DFT results

HISS run on Ir2PtAl3 in Cmmm finished: computed VBM–CBM gap = 0.0 eV
mBEEF run on indium(II) sulfide in Pnnm, [010], [001] shear strain component = +4.5% finished: hole conductivity effective mass (directional harmonic mean) = 0.594 m₀
AK13 run on zirconium(IV) molybdate in P-3m1, +2% uniaxial strain parallel to [1-100] finished: computed smallest direct gap = 3.744 eV
DFT-r2SCAN run on AgHg2InSe4 in C2 finished: energy relative to the ordered I-42m structure = 2.284 meV/atom
GW (G0W0 from r2SCAN) run on Al2PAs in R3m finished: computed smallest direct gap = 3.160 eV
r2SCAN+D3(BJ) run on carbon disulphide in Cmce, biaxially strained by -2.4% in the (001) plane finished: absorption edge at α = 10 μm⁻¹ = 3.404 eV, reflectance at 589 nm = 17.09 %, index of refraction n for 589 nm light = 2.409, extinction coefficient κ (λ = 589 nm) = 0.000, index of refraction n for 193 nm light = 1.224, extinction coefficient κ (λ = 193 nm) = 0.053
DFT-r2SCAN run on PtNi2Si6 in I4/mmm finished: ρ_calc = 6.342 g/cm^3, mean nearest-neighbour (NN) spacing = 2.361 Å, length of lattice vector a = 3.881 Å, lattice parameter c = 16.73 Å, average Pt-site bond length (8 nearest neighbors) = 2.481 Å
DFT-HSE06 run on Ba2ScFeO6 in P4/mmm, P4/mmm order with 67% unlike pairs finished: net spin moment = 0.3 μ_B/atom
DFT-HSE06 run on Zn4SSeTe2 in I-42m finished: computed smallest direct gap = 2.016 eV, median optical transition energy = 5.949 eV
rev-vdW-DF2 run on rock-salt scandium monophosphide finished: computed VBM–CBM gap = 0.0 eV [experiment: band gap 1.1 eV]
SCAN+rVV10 run on carbon dioxide phase III finished: relative energy E_rel (reference: P42/mnm structure) = 0.24 meV/atom
DFT-PBEsol run on Be6CdHgTe8 in F-43m (remark: doubtful) finished: εs = 11
DFT (LDA) run on BeHgGe2N4 in C222 (remark: doubtful: it includes the strain energy of another functional's geometry) finished: ΔHf = 0.5 eV atom⁻¹
DFT-r2SCAN run on silver(I) phosphate in P-43m finished: absorption edge at α = 10 μm⁻¹ = 4.004 eV, reflectance at 589 nm = 11.98 %, index of refraction n for 589 nm light = 2.034, extinction coefficient κ (λ = 589 nm) = 0.195, index of refraction n for 193 nm light = 1.883, extinction coefficient κ (λ = 193 nm) = 0.681 [experiment: Ag3PO4 (P-43n): refractive index 1.975 (powder, at 589 nm, grain immersion in index oils)]
DFT-r2SCAN run on MnFe3PtNi in Pmm2, at 5 GPa (remark: doubtful) finished: average volume per atom = 13 Å³/atom
DFT-PBEsol run on HfCoGe in Pnma, +4.5% biaxial strain in the (010) plane finished: average volume per atom = 15 Å³/atom